DFT results

Crystal  Symmetry  System  experiment  Functional  Remark  ΔE_f [eV per atom]
Mn1 Nb1 S4  Amm2, No. 38  -  -  rev-vdW-DF2  -  -0.91
Fe3Co2Pt  P4/mmm  -  -  RPBE  doubtful: it includes the strain energy of another functional's geometry  -0.11
cubic perovskite BaNbO3  Pm-3m  -  -  vdW-DF-cx  -  -3.01
InGa2N3  P3m1  -  -  PET-OMAD-S (machine-learned potential)  -  -0.34
Cd2 S1 Se1  Cm, No. 8  Cm atomic arrangement with 44% mixed pairs  -  r2SCAN  -  -0.77
B4 Th1 Ti1  Cmmm, No. 65  -  -  PBEsol  -  -0.73
RuSe2  Pa-3  -  formation enthalpy -160 kJ/mol, or -0.56 eV per atom (at 298 K, from decomposition pressures)  LDA  -  -0.51
Al1 B4 V1  Pmmm, No. 47  -  -  PBE  -  -0.35
C2 Co2 Li1 O7  Cc, No. 9  -  -  PBE+U  -  -1.72
Ge2 Pb1 Sn1  R3m, No. 160  -  -  SevenNet-l3i5 (machine-learned potential)  -  0.11
Ga1 In1 Te2  P-6m2, No. 187  -  -  vdW-DF-cx  -  -0.30
Cd1 Cl4 Hg1  C2/m, No. 12  -  -  LDA  -  -1.17
P2 Re3 S3  P-62m, No. 189  -  -  PET-OMAD-S (machine-learned potential)  -  -0.02
GaInSb2  C2/m  -  -  PBEsol  doubtful: it includes the strain energy of another functional's geometry  0.02
Ga2 Mn1 Ta1  Cmmm, No. 65  -  -  PET-OMat-S (machine-learned potential)  -  -0.10
Gd1 La1 Ni7  R-3m, No. 166  -  -  PBE+U  -  -0.33
Mo3 O12 W1  Pm, No. 6  -  -  LDA  -  -2.27
Cd1 Mg2 O4 Zn1  P4mm, No. 99  -  -  SevenNet-l3i5 (machine-learned potential)  -  -1.86
ZrS2  P21/c  -  ZrS2 (hexagonal, P-3m1): formation enthalpy -577.4 kJ/mol, or -1.995 eV/atom (298 K)  r2SCAN  -  -1.77
B11 TiCu  -  -  formation enthalpy -22.25 kJ/mol (calorimetry)  BLYP  doubtful: it includes the strain energy of another functional's geometry  -0.14
cubic perovskite magnesium titanate  -  -  MgTiO3 (R-3): formation enthalpy -1570 kJ/mol (298 K, Kubaschewski's thermochemical tables)  PBEsol  -  -2.61
Ge2 S1 Se7 Sn2  Cm, No. 8  -  -  r2SCAN+rVV10  doubtful: it includes the strain energy of another functional's geometry  -0.30
Ir1 Os1 Te4  P2/m, No. 10  -  -  rVV10  doubtful  0.01
Ag1 Cl2 Na1  R-3m, No. 166  -  -  PBE  doubtful: it includes the strain energy of another functional's geometry  -1.13